Q: What does DFT-PBE give for LiSbTe2 (R-3m) (-1% biaxial strain parallel to (0001))?
A: The V/N is 28.4 A^3/atom.

Q: What does PET-OMat-S (machine-learned potential) give for Cu3Rh (Cmme) (at p = 2 GPa)?
A: The V/N is 12.5 A^3/atom.

Q: What does rev-vdW-DF2 give for Ni2PAsSe6 (Cm)?
A: The V/N is 20.9 A^3/atom.

Task: estimate the SevenNet-0 (machine-learned potential) result for ZrHfMg2O6 (P4/mmm).
Answer: V/N 13.8 A^3/atom

Task: estimate the DFT-PBE result for B11 CuTi (-1.6% [100] uniaxial strain).
Answer: V/N 14.4 A^3/atom
Measurements on unstrained CuTi (P4/nmm) find a volume of 14.22 Å³/atom (diffraction).

Task: estimate the MACE-MPA-0 (machine-learned potential) result for La2YLuO6 (P3m1) (-2.25% biaxial strain in the (0001) plane).
Answer: V/N 14.7 A^3/atom

Task: estimate the MACE-MPA-0 (machine-learned potential) result for Al2AgNi (R3m) (-3% biaxial strain parallel to (0001)).
Answer: V/N 14.5 A^3/atom

Task: estimate the DFT-r2SCAN result for Hf3TiN4 (Pm-3m).
Answer: V/N 11.1 A^3/atom

Task: estimate the DFT-PBEsol result for rock-salt CaSe (Fm-3m) (+2.4% [111] uniaxial strain).
Answer: V/N 25.6 A^3/atom

Q: What does DFT-PBEsol give for ordered Cd0.5Zn0.5Te (P-4m2) (-1.6% [001] uniaxial strain)?
A: The V/N is 30.6 A^3/atom.

Q: What does PET-OMat-S (machine-learned potential) give for Pd2SrAs2 (I4/mmm) (+2% biaxial strain parallel to (001))?
A: The V/N is 20.8 A^3/atom.

Task: estimate the DFT-PBE result for GaSb-I.
Answer: V/N 29.9 A^3/atom

Task: estimate the PET-OMAD-S (machine-learned potential) result for eta2-CuAl (-0.8% [100] uniaxial strain).
Answer: V/N 13.5 A^3/atom
Experimentally, unstrained CuAl (C2/m) has a volume of 14.03 Å³/atom (diffraction).

Task: estimate the DFT-PBE result for BN (F-43m).
Answer: V/N 6.0 A^3/atom
In experiments on it, the volume is 5.91 Å³/atom (diffraction).

Task: estimate the EAM (force field) result for hcp Re (P63/mmc) (-1.6% uniaxial strain along [1-100]).
Answer: V/N 14.6 A^3/atom
In experiments on unstrained Re (P63/mmc), the volume is 14.71 Å³/atom (diffraction).

Task: estimate the PBE+D3(BJ) result for CuAu-ordered GaAs0.5Sb0.5 (P-4m2).
Answer: V/N 26.1 A^3/atom

Task: estimate the DFT-PBE result for Sr2ZrNbO6 (P4/mmm) (at 2 GPa).
Answer: V/N 13.8 A^3/atom

Task: estimate the DFT-PBE result for ordered Al0.25Ga0.75N (P3m1).
Answer: V/N 11.8 A^3/atom

Q: What does PBE+D3(BJ) give for AlB3N3P (Pmm2)?
A: The V/N is 13.6 A^3/atom.

Q: What does rev-vdW-DF2 give for Sc2Ge2Te5 (P-3m1)?
A: The V/N is 28.5 A^3/atom.

Task: estimate the MACE-MPA-0 (machine-learned potential) result for TaHfC2 (R-3m).
Answer: V/N 11.7 A^3/atom

Task: estimate the DFT-r2SCAN result for Cd2Sc (P6/mmm) (at p = 3 GPa).
Answer: V/N 20.7 A^3/atom

Task: estimate the DFT-PBE result for CdNiLa2Sb4 (P-4m2).
Answer: V/N 26.2 A^3/atom

Q: What does DFT-PBEsol give for WC2 (P6_222)?
A: The V/N is 8.7 A^3/atom.

Task: estimate the DFT (LDA) result for matlockite-type BaFCl (P4/nmm) (at 2 GPa).
Answer: V/N 21.0 A^3/atom
As measured, BaFCl (P4/nmm) at ambient pressure has a volume of 23.25 Å³/atom (diffraction).

Task: estimate the MACE-MPA-0 (machine-learned potential) result for SnSi2Ge3 (Imm2) (-1% [010] uniaxial strain).
Answer: V/N 23.7 A^3/atom

Task: estimate the DFT-PBE result for Al2PdLi (Fm-3m).
Answer: V/N 14.2 A^3/atom
As measured, it has a volume of 13.81 Å³/atom (diffraction).

Q: What does PBE+D3 give for CdLi3 (Fm-3m)?
A: The V/N is 17.4 A^3/atom.

Q: What does PET-MAD-S 1.6 (machine-learned potential) give for NiCoSi4 (C2/m)?
A: The V/N is 12.6 A^3/atom.

Task: estimate the SCC-DFTB (tight binding) result for lonsdaleite (C) (P6_3/mmc).
Answer: V/N 5.6 A^3/atom
In the lab, C (P63/mmc) shows a volume of 5.66 Å³/atom (diffraction).

Task: estimate the PET-OMAD-S (machine-learned potential) result for In4Li5 (P-3m1) (+2.4% [11-20] uniaxial strain).
Answer: V/N 19.0 A^3/atom

Q: What does PET-OMat-S (machine-learned potential) give for Sn3Cu12Sb (Pmm2) (-1.5% biaxial strain parallel to (001))?
A: The V/N is 14.5 A^3/atom.